DFT results

According to PBEsol+D3(BJ), PbGeAl2F10 (space group No. 5) (lattice parameters set to PbGeGa2F10 values) has a CBM effective mass of 0.79 m0. According to r²SCAN, MnGa2BiO8 (space group No. 65) has a calculated band gap of 0.00 eV. According to HSE06, CsTiSe2 (space group No. 15) (remark: doubtful) has a CBM effective mass of 1.62 m0. According to PBEsol, Sb2S3 (space group R-3c) (at 1 GPa) (remark: doubtful: it relaxed to a cell whose proportions differ from the given one's by over 8%) has a volume per atom of 25.3 Å^3/atom. Experimentally, Sb2S3 (Pnma) at ambient pressure has a volume of 24.37 Å³/atom (diffraction). At the Stillinger-Weber (force field) level, Zn5SeTe4 (space group I-4) shows an elastic modulus C44 of 28.15 GPa, a Poisson's ratio (Hill) of 0.324, a longitudinal wave speed c_L in a polycrystal of 4.109 km s⁻¹, a speed of sound (shear waves, polycrystal) of 2.095 km s⁻¹ and a Debye temperature from elastic wave velocities of 232.5 K. According to rVV10, C14H24Si2 (space group No. 12) (remark: doubtful) has a CBM effective mass of 2.58 m0. At the r2SCAN+rVV10 level, Hf4MoGa (space group No. 124) shows an electronic density of states near the Fermi level (within about 0.4 eV) of 0.891 states/eV per atom. At the PBEsol level, ordered TaGa0.75Al0.25 (space group No. 25) shows a bulk modulus K of 180 GPa.